Calculations on Au substituting for Ni in Ca3PtPd2Ni6 (C2/m) (1 in 18) with PET-OMat-S (machine-learned potential) yield a substitution energy of -0.60 eV.

Calculations on a neutral gallium monovacancy (VGa) (7-fold site) in CaPdGa11 (P-1) (26-atom cell) with WC yield a density of states within about 0.4 eV of the Fermi level of 0.366 states/eV per atom.

With SevenNet-l3i5+D3(BJ) (machine-learned potential), we obtain for ordered Si0.25Ge0.75SSe (P1) a formation energy of -0.37 eV per atom.

With HSE06, we obtain for Ti6In2O (P-3m1) a density of states within about 0.2 eV of the Fermi level of 0.597 states/eV per atom.

Calculations on ScZrSe3 (P-6c2) with HSE06 yield a calculated band gap of 0.00 eV.

With PET-OMat-S (machine-learned potential), we obtain for a Ta4Pd(010) slab (Fmmm) (9.0 Å film) a surface energy of 2.25 J/m².

Calculations on a Cu2HgGeSTe3(010) slab (Cm) (4.2 Å film) with r2SCAN yield a surface energy of 0.34 J/m².

With MS-PBEl, we obtain for a Pd3Ag4(010) slab (Immm) (9.9 Å film) (remark: doubtful: it includes the strain energy of another functional's geometry) a surface energy of 1.27 J/m².

With PBEsol+DMFT, we obtain for a chromium substitutional on vanadium (Cr_V) in V3Te (Pm-3n) (1 in 24) a largest lasting moment of a d shell in the paramagnet of 0.325 μB and a largest instantaneous moment of a d shell of 2.076 μB.

Calculations on NiCu (C2/m) with WC yield a density of states within about 0.2 eV of the Fermi level of 1.008 states/eV per atom, a mean Fermi velocity of 2.344 10⁵ m/s, a spin polarisation near the Fermi level of -30.67 % and a largest spin moment on one atom of 0.205 μB.

Calculations on Mg2Pd9In (P4/mmm) with LDA yield a density of states within about 0.4 eV of the Fermi level of 0.851 states/eV per atom.

With r2SCAN, we obtain for Ti2VC3 (I4/mmm) a formation energy of -0.88 eV per atom.

With PET-OMat-S (machine-learned potential), we obtain for ordered Cs0.5Rb1.5CuAs (Pm) a bulk modulus of 17 GPa.

Calculations on HfTaN2 (P-3m1) with r2SCAN+SOC yield a density of states within about 0.4 eV of the Fermi level of 0.413 states/eV per atom.

With LDA, we obtain for a phosphorus substitutional on selenium (PSe) (site 4 of 4) in PbSnSe2 (P2/m) (1 in 16) (remark: doubtful) a substitution energy of 1.08 eV.

Calculations on Pd3PtNi4Sn8 (I4mm) with PBEsol yield a formation energy of -0.28 eV per atom.

With PBEsol, we obtain for Y2PdPtGa4Al8 (I4/mmm) a density of states within about 0.4 eV of the Fermi level of 0.237 states/eV per atom and an energy of mixing from YPdGa2Al4 and YPtGa2Al4 in the P4/mmm structure of 0.937 meV/atom.

With PBEsol, we obtain for a neutral tantalum monovacancy (VTa) (14-fold site) in Ta7Ir (Pm-3) (32-atom cell) a density of states within about 0.4 eV of the Fermi level of 0.876 states/eV per atom.

With LDA, we obtain for a neutral copper antisite on the yttrium site (CuY) in Mg2Y2Cu (C2/c) (30-atom cell, from the pure elements) (remark: doubtful: it includes the strain energy of another functional's geometry) a formation energy of 1.34 eV.

Calculations on a NbCoCuIn(110) slab (F-43m) (10.8 Å film) with HSE06 (remark: doubtful: it includes the strain energy of another functional's geometry) yield a surface energy of 1.89 J/m².

With MS-PBEl, we obtain for a Mg2Pd2Ga3(001) slab (C2/m) (12.4 Å film) (remark: doubtful: it includes the strain energy of another functional's geometry) a surface energy of 1.29 J/m².

Calculations on LaMn3Ge2 (P63/mmc) with HSE06 yield a density of states within about 0.4 eV of the Fermi level of 0.357 states/eV per atom, a spin polarisation near the Fermi level of -16.21 % and a largest spin moment on one atom of 3.593 μB.

With SevenNet-0 (machine-learned potential), we obtain for ordered CdSi0.5Ge0.5P2 (I-4) a shear modulus (Hill average) of 21.24 GPa, a Young's modulus (Hill average) of 57.31 GPa, a highest zone-centre vibration of the computed cell of 397.7 cm⁻¹, an energy of mixing from CdSiP2 and CdGeP2 in the I-42d structure of 0.751 meV/atom, a Poisson's ratio (Hill average) of 0.349 and a longitudinal speed of sound in a polycrystal of 4.695 km/s.

With optB88-vdW, we obtain for a neutral Ti vacancy in Ti2TaNbC4 (I4/mmm) (32-atom cell) a density of states within about 0.4 eV of the Fermi level of 0.293 states/eV per atom.

With rVV10, we obtain for a sheet of SnGeS3 (P21/c) (1 layer) a calculated smallest direct gap of 1.766 eV. Experimentally, bulk SnGeS3 (P21/c) has a band gap of 2.23 eV.

With HSE06, we obtain for BaSr3Rh2H10 (Pmm2) a mean distance from Ba to its 10 nearest neighbours of 2.796 Å.

Calculations on CuPdCo8Ni (Cm) with EAM (force field) yield a shear modulus (Hill average) of 58.09 GPa, a Young's modulus (Hill average) of 156.2 GPa, a highest zone-centre vibration of the computed cell of 288.4 cm⁻¹, an energy of mixing from Pd2Co8Ni and Cu2Co8Ni in the C2/m structure of 0.054 meV/atom, a Poisson's ratio (Hill average) of 0.345 and a longitudinal speed of sound in a polycrystal of 5.185 km/s.

Calculations on Ta8Cr15Mo (R-3m) with rev-vdW-DF2 yield a density of states within about 0.4 eV of the Fermi level of 1.079 states/eV per atom.

With rev-vdW-DF2, we obtain for a selenium substitutional on nitrogen (SeN) (site 1 of 2) in Mg3N2 (magnesium nitride) (Ia-3) (1 in 16) (remark: doubtful: it includes the strain energy of another functional's geometry) a substitution energy of 1.68 eV.

Calculations on a Hf3Al2(100) slab (P42/mnm) (15.0 Å film) with r2SCAN+SOC yield a density of states within about 0.2 eV of the Fermi level of 0.986 states/eV per atom.

Calculations on CdHgZn2S4 (I-4) with HSE06 (remark: doubtful: it includes the strain energy of another functional's geometry) yield an energy of mixing from HgZnS2 and CdZnS2 in the I-42d structure of -0.304 meV/atom.

With r2SCAN+rVV10, we obtain for La4GeAs2 (I-42d) a density of states within about 0.4 eV of the Fermi level of 0.789 states/eV per atom.